Calculated properties

HSE06@PBE gives NaCsGeCl6 (F-43m) (+1.6% biaxial strain in the (110) plane) a theoretical minimum direct energy gap of 2.786 eV.

rSCAN predicts that Pb2SnTiO6 (P4mm) has a theoretical minimum direct energy gap of 2.464 eV.

DFT (PBEsol) gives a 2D form of SbNbC$_2$ a theoretical minimum direct energy gap of 1.636 eV.

GW (G0W0@LDA) gives Ga$_2$AlP$_3$ (P3m1, no. 156) (-1% biaxial strain in the (0001) plane) a theoretical minimum direct energy gap of 2.827 eV.

HSEsol gives hafnium oxide (HfO$_2$) (P4$_2$/mnm, no. 136) (on the lattice of TiO2) a theoretical minimum direct energy gap of 5.871 eV. When unstrained HfO2 (monoclinic, P21/c) is measured, the smallest direct gap is 5.61 eV (powder, 300 K, diffuse reflectance).

PBE+D3(BJ) gives ordered Ge$_{0.5}$Si$_{0.5}$O$_2$ (I4$_1$md, no. 109) (+1% biaxial strain in the (001) plane) a theoretical minimum direct energy gap of 2.495 eV.

MS2 predicts that ordered Ga$_{0.5}$Al$_{0.5}$N (P3m1, no. 156) has a theoretical minimum direct energy gap of 2.623 eV.

HSEsol predicts that lead titanate (PbTiO$_3$) (Amm2, no. 38) has a theoretical minimum direct energy gap of 3.651 eV.

DFT (PBE) predicts that a 2D form of ordered In$_{0.5}$Ga$_{0.5}$S has a theoretical minimum direct energy gap of 2.225 eV.

PBE+D3(BJ) gives Li$_2$Sn$_2$O$_5$ (Ccc2, no. 37) a theoretical minimum direct energy gap of 2.123 eV.

DFT (LDA) gives ZrMoTeO$_8$ (P3m1, no. 156) a theoretical minimum direct energy gap of 3.037 eV.

PBEsol+D3(BJ) gives Ga$_2$AlP$_2$As (P3m1, no. 156) (-3.6% biaxial strain in the (0001) plane, other dimensions held) a theoretical minimum direct energy gap of 1.615 eV.

DFT (PBE) gives MgZn$_2$O$_3$ (Cmc2$_1$, no. 36) (+1% biaxial strain in the (010) plane) a theoretical minimum direct energy gap of 1.429 eV. In the lab, MgZn2O3 (alloy, P63mc) shows a band gap of 3.99 eV (film, optical transmission).

hybrid DFT (HSE06) gives ordered Mg$_{0.5}$Zn$_{0.5}$S$_{0.75}$Se$_{0.25}$ (P3m1, no. 156) (+1.6% biaxial strain in the (0001) plane, other dimensions held) a theoretical minimum direct energy gap of 2.991 eV.

DFT (PBEsol) predicts that GaB$_4$N$_3$P$_2$ (R3m, no. 160) (+3% biaxial strain in the (0001) plane) has a theoretical minimum direct energy gap of 0.835 eV.

DFT (PBEsol) predicts that HfSnSi$_2$O$_8$ (I$\bar{4}$m2, no. 119) (-1.5% uniaxial strain along [001]) has a theoretical minimum direct energy gap of 2.987 eV.